Computed values

Task: estimate the r2SCAN+rVV10 result for PbGe4C5 (space group R3m).
Answer: mh* (harmonic average over directions) 0.412 m0

Q: What does DFT-LDA give for Br_Se (site 2 of 3) in HfSnSSe3 (space group P3m1) (16.7% Br doping)?
A: The calculated E_LUMO − E_HOMO is 0.000 eV.

Q: What does GGA-PBEsol give for Sc3NTe3 (space group P-62m)?
A: The electronic DOS in a window of about ±0.4 eV centered on the Fermi energy is 0.168 states/eV per atom.

Task: estimate the vdW-DF-cx result for vacancy-ordered double perovskite Cs2SnCl6 (space group Fm-3m).
Answer: calculated minimum direct energy gap 2.561 eV
Experiment gives it an optical gap of 4.4 eV (cubic vacancy-ordered perovskite, powder, optical absorption).

Task: estimate the r2SCAN+rVV10 result for aluminum gallium arsenide (Al2GaAs3) (space group Imm2).
Answer: calculated E_gap 1.73 eV

Q: What does GGA-PBEsol give for MgZnSiO4 (space group Imma)?
A: The CBM effective mass is 0.32 m0.

Task: estimate the GGA-PBEsol result for lithium beryllium arsenide (LiBeAs) (space group P4/nmm).
Answer: V/N 14.3 Å³ per atom
In the lab, it shows a volume of 14.57 Å³/atom (diffraction).

Task: estimate the GGA-PBEsol result for the (110) face of silver aluminum telluride (AgAlTe2) (space group I-42d) (t_film = 11.0 Å) (remark: doubtful: it includes the strain energy of another functional's geometry).
Answer: surface energy γ 0.32 J m⁻²